Computed values

When InHf2NbO8 in P1 (compare: mixture) is calculated with RPBE, the V0 (RPBE) is 12.83 Å^3/atom and the RPBE formation energy is -2.641 eV/atom. We ran RPBE on Hg4SeS3 in Pm (compare: mixture) and found that its V0 (RPBE) is 48.49 Å^3/atom and its RPBE formation energy is -0.073 eV/atom. Measurements on BaF2 (Fm-3m) find a volume of 19.86 Å³/atom (diffraction) and a formation enthalpy of -1207.1 kJ/mol (298 K). We ran RPBE on BaF2 in P4/nmm (compare: structure) and found that its V0 (RPBE) is 20.18 Å^3/atom and its RPBE formation energy is -3.709 eV/atom. When LaMgAl in Imma (compare: mixture) is calculated with RPBE, the V0 (RPBE) is 25.65 Å^3/atom and the RPBE formation energy is -0.307 eV/atom. We ran RPBE on ScNi2Al3 in P6/mmm (compare: mixture) and found that its V0 (RPBE) is 15.49 Å^3/atom and its RPBE formation energy is -0.611 eV/atom. When K3Sc3Zr2O10 in Cmcm (compare: mixture) is calculated with RPBE, the V0 (RPBE) is 16.56 Å^3/atom and the RPBE formation energy is -2.861 eV/atom. Experiment gives MnO2 (P42/mnm) a volume of 9.25 Å³/atom (diffraction). Experiment gives MnO2 (TiO2 type) a formation enthalpy of -520 kJ/mol, or -1.8 eV/atom. We ran RPBE on 1T-MnO2 in P-3m1 (compare: structure) and found that its V0 (RPBE) is 14.40 Å^3/atom, its RPBE formation energy is -1.545 eV/atom and its largest magnetic moment on any atom in GGA-RPBE is 2.57 μB. We ran RPBE on CoTiO2(OH)3 in P1 (compare: mixture) and found that its V0 (RPBE) is 9.44 Å^3/atom and its RPBE formation energy is -1.435 eV/atom. When Y2SbAs in R-3m (compare: mixture) is calculated with RPBE, the V0 (RPBE) is 27.92 Å^3/atom and the RPBE formation energy is -1.318 eV/atom. We ran RPBE on C15 CaNi2 (compare: elements) and found that its V0 (RPBE) is 16.16 Å^3/atom, its RPBE formation energy is -0.161 eV/atom and its largest magnetic moment on any atom in GGA-RPBE is 0.00 μB. When Rb2NiMnBr6 in Fm-3m (compare: mixture) is calculated with RPBE, the V0 (RPBE) is 31.18 Å^3/atom, the RPBE formation energy is -1.025 eV/atom and the largest magnetic moment on any atom in GGA-RPBE is 4.29 μB. We ran RPBE on Ba2SrV2O8 in R-3m (compare: mixture) and found that its V0 (RPBE) is 16.59 Å^3/atom and its RPBE formation energy is -2.738 eV/atom. We ran RPBE on Zn2BeCrN4 in I-4 (compare: mixture) and found that its V0 (RPBE) is 10.61 Å^3/atom and its RPBE formation energy is -0.183 eV/atom. We ran RPBE on YPtIn2 in Cmcm (compare: elements) and found that its V0 (RPBE) is 23.08 Å^3/atom and its RPBE formation energy is -0.723 eV/atom. As measured, AgInTe2 (I-42d) has a volume of 33.02 Å³/atom (diffraction) and a formation enthalpy of -115.1 kJ/mol (powder, 298 K, solid-state EMF at 420-489 K). When chalcopyrite AgInTe2 (compare: elements) is calculated with RPBE, the V0 (RPBE) is 36.70 Å^3/atom and the RPBE formation energy is -0.326 eV/atom. When Zr2Ni3Si in P63/mmc (compare: mixture) is calculated with RPBE, the V0 (RPBE) is 14.60 Å^3/atom and the RPBE formation energy is -0.623 eV/atom. In experiments on Tl2Cu2SnS4 (Ibam), the volume is 22.58 Å³/atom (175 K, diffraction). When Tl2Cu2SnS4 in Ibam (compare: mixture) is calculated with RPBE, the V0 (RPBE) is 25.43 Å^3/atom and the RPBE formation energy is -0.297 eV/atom. When BePO3F in R3 (compare: mixture) is calculated with RPBE, the V0 (RPBE) is 18.59 Å^3/atom and the RPBE formation energy is -2.400 eV/atom. We ran RPBE on CeNiAl in P-62m (compare: mixture) and found that its V0 (RPBE) is 19.16 Å^3/atom and its RPBE formation energy is -0.573 eV/atom. When CaPb3Se4 in Pm-3m (compare: mixture) is calculated with RPBE, the V0 (RPBE) is 30.40 Å^3/atom and the RPBE formation energy is -0.880 eV/atom. When La2PtGe6 in Amm2 (compare: mixture) is calculated with RPBE, the V0 (RPBE) is 23.02 Å^3/atom and the RPBE formation energy is -0.558 eV/atom. When ThPtGe in P63mc (compare: mixture) is calculated with RPBE, the V0 (RPBE) is 22.38 Å^3/atom and the RPBE formation energy is -1.092 eV/atom. When HgB2S4 in I-4 (compare: mixture) is calculated with RPBE, the V0 (RPBE) is 18.16 Å^3/atom and the RPBE formation energy is -0.168 eV/atom. We ran RPBE on CsRb2HfF7 in P4/mbm (compare: mixture) and found that its V0 (RPBE) is 23.47 Å^3/atom and its RPBE formation energy is -3.211 eV/atom.